DFT results

At the DFT-PBEsol level, zirconium nitride [Fm-3m] (with the lattice vectors of TiN) (remark: without LO-TO splitting) shows a highest zone-center phonon frequency of 743 cm-1.
According to DFT-PBEsol, TaW2Re intermetallic [F-43m] has a mean Fermi velocity of 4.945 10⁵ m/s, a Drude plasma energy (mean over directions) of 5.276 eV and a resistivity times mean free path, ρλ (mean over directions) of 10.42 10⁻¹⁶ Ω m².
According to DFT-PBE, InB2N3 [Cmc2_1] has a volume of 8.6 Å³/atom.
According to DFT (LDA), cobalt tin hydride (CoSnH3) [Cmcm] (uniaxial strain ∥ [001]: +1.5%) has a calculated band gap of 0.00 eV.
At the PET-OMat-S (machine-learned potential) level, rubidium aluminate [Fd-3m] shows a shear modulus (Hill average) of 41.97 GPa, a Young's modulus (Hill average) of 108.8 GPa, an elastic constant C11 of 112.9 GPa, an elastic constant C12 of 76.90 GPa, an elastic constant C44 of 73.16 GPa and a Poisson's ratio (Hill average) of 0.296.
According to DFT-r2SCAN, ordered Ga0.25Al0.75N [P-4m2] (biaxial ε_∥ = -3.6%, (110) plane) has a mean electron effective mass of 0.38 m_e.
At the WC level, ordered Al0.25Ga0.75P [P-43m] (biaxial ε_∥ = -1.2%, (001) plane) shows a hole mass (harmonic mean over directions) of 0.244 m_e.
At the rVV10 level, copper osmium calcium oxide (CuOsCa2O6) [Fm-3m] shows a formation energy of -1.81 eV/atom.
Measurements on CuCl (P63mc) find a volume of 21.25 Å³/atom (diffraction). At the MACE-MPA-0 (machine-learned potential) level, copper(I) chloride [Fm-3m] shows a volume of 17.0 Å³/atom.
According to DFT-PBE, ordered Mg0.75Zn0.25O [Pm-3m] has a formation energy of -2.37 eV/atom.
According to DFT-PBEsol, a sheet of Sn3GeS8 (+3% uniaxial strain along a shortest lattice vector) has a hole mass (harmonic mean over directions) of 0.558 m_e, an energy relative to the unstrained cell of 6.607 meV/atom and a uniaxial stress, positive in tension of 1.934 N/m.
At the DFT-PBE level, HfZrO4 [I41/a] shows a volume of 11.4 Å³/atom.
At the DFT-PBEsol level, ordered In0.75Al0.125Ga0.125Se [Amm2] shows a mean electron effective mass of 0.42 m_e.
As measured, unstrained Sb2S3 (orthorhombic, Pnma) has a band gap of 1.7 eV (300 K). At the PBE0 level, antimony trisulfide [Pnma] (uniaxial strain ∥ [010]: +0.75%) shows a calculated band gap of 2.47 eV.
According to rev-vdW-DF2, ZrWMo2Se2Te6 [Pm] (at a pressure of 2 GPa) has a calculated band gap of 0.00 eV.
According to PBEsol+D3(BJ), CdB2I8 [P-3m1] (remark: doubtful) has a hole mass (harmonic mean over directions) of 1.089 m_e.
According to WC, tantalum niobium nitride (TaNb2N3) [Immm] (remark: doubtful: it includes the strain energy of another functional's geometry) has a formation energy of -1.34 eV/atom.
According to optB88-vdW, a freestanding sheet of Ge2PBr (biaxial strain ε_∥ = +2%) has an ionization energy of 5.74 eV.
At the DFT-r2SCAN level, titanium vanadium aluminum carbide (Ti3V3Al2C4) [P3m1] shows a density of states within about 0.4 eV of the Fermi level of 0.414 states/eV per atom.
At the DFT-PBE level, glaserite-type K1.5Na0.5CrO4 (remark: doubtful) shows a mean electron effective mass of 5.18 m_e.
According to SevenNet-l3i5 (machine-learned potential), ordered Hf0.25Zr0.5Ti0.25N [Cm] has a formation energy of -1.65 eV/atom.
In the lab, unstrained TaN (P-6m2) shows a volume of 10.78 Å³/atom (diffraction). At the DFT-PBEsol level, WC-type tantalum nitride (biaxial ε_∥ = +1%, (0001) plane) shows a volume of 10.8 Å³/atom.
According to DFT-PBEsol, Mn2FeNbO6 [R3] (remark: not the ground state) has a formation energy of -1.83 eV/atom.
At the DFT-PBE level, EuFe2PAs [I4mm] shows a formation energy of -0.77 eV/atom.
Measurements on unstrained ZrO2 (tetragonal, P42/nmc) find a band gap of 5.8 eV. According to DFT-PBEsol, tetragonal zirconia (uniaxial strain ∥ [001]: -3%) has a calculated band gap of 3.63 eV.
At the DFT-PBE level, LiFeC2O6 [R32] (uniaxial strain ∥ [0001]: +1.5%) shows a largest spin moment on one atom of 4.022 μB, an energy relative to the unstrained cell of 0.532 meV/atom and a uniaxial stress, positive in tension of 1.584 GPa.
At the PET-OMAD-S+D3(BJ) (machine-learned potential) level, β-hafnium nitride chloride (biaxial ε_∥ = +2.4%, (0001) plane) shows a volume of 16.5 Å³/atom.
At the PET-OMat-S (machine-learned potential) level, Cd4Hg4Te7Se [P3m1] shows a volume of 35.8 Å³/atom.
At the DFT (LDA) level, Mo6AlGa [Pm-3] shows a volume of 14.5 Å³/atom.
According to PBEsol+D3(BJ), Cd2SSe [P3m1] has a formation energy of -0.57 eV/atom.
According to DFT-PBE, ZrSi2O6 [C2/c] has a density of 3.389 g/cm³, a mean distance to the nearest neighbour of 1.676 Å, a lattice constant a of 10.02 Å, a lattice constant b of 9.277 Å, a lattice constant c of 5.432 Å and a β of the conventional cell of 109.2 °.
At the PBE+D3(BJ) level, zirconium vanadium sulfide (ZrVS4) [P-6m2] (biaxial ε_∥ = +0.5%, (0001) plane) shows a volume of 19.2 Å³/atom.